How well do first-principles methods describe S (R-3)?

### Density
| source | value | notes |
|---|---|---|
| optB86b-vdW | 2.34 g/cm³ | calculated |
| r2SCAN+D3(BJ) | 2.304 g/cm³ | calculated |
| r2SCAN+D4 | 2.26 g/cm³ | calculated |
| r2SCAN+rVV10 | 2.3 g/cm³ | calculated |
| HSE06+D3 | 2.38 g/cm³ | calculated |
| rev-vdW-DF2 | 2.33 g/cm³ | calculated |
| experiment | 2.14 g/cm³ | epsilon rhombohedral (S6 rings) |

### Lattice constant a
| source | value | notes |
|---|---|---|
| r2SCAN+D3(BJ) | 10.72 Å | calculated |
| experiment | 10.9 Å | rhombohedral |
| experiment | 10.818 Å | rhombohedral, S6 rings, 298 K, X-ray diffraction |

### Lattice constant c
| source | value | notes |
|---|---|---|
| r2SCAN+D3(BJ) | 4.18 Å | calculated |
| experiment | 4.28 Å | rhombohedral S6, hexagonal axes |
| experiment | 4.27 Å | rhombohedral |
| experiment | 4.225 Å | rhombohedral S6 (cyclo-S6), single crystal, 183 K, X-ray diffraction |

### Volume
| source | value | notes |
|---|---|---|
| r2SCAN+rVV10 | 23.11 Å³/atom | calculated |
| r2SCAN+D4 | 23.57 Å³/atom | calculated |
| DFT (LDA) | 20.3 Å³/atom | calculated |
| rev-vdW-DF2 | 22.52 Å³/atom | calculated |
| HSE06+D3 | 22.38 Å³/atom | calculated |
| r2SCAN+D3(BJ) | 23.11 Å³/atom | calculated |
| optB86b-vdW | 22.76 Å³/atom | calculated |
| PET-OMAD-S+D3(BJ) (machine-learned potential) | 19.98 Å³/atom | calculated |
| experiment | 24.10 Å³/atom | diffraction |
| experiment | 23.56 Å³/atom | 183 K, diffraction |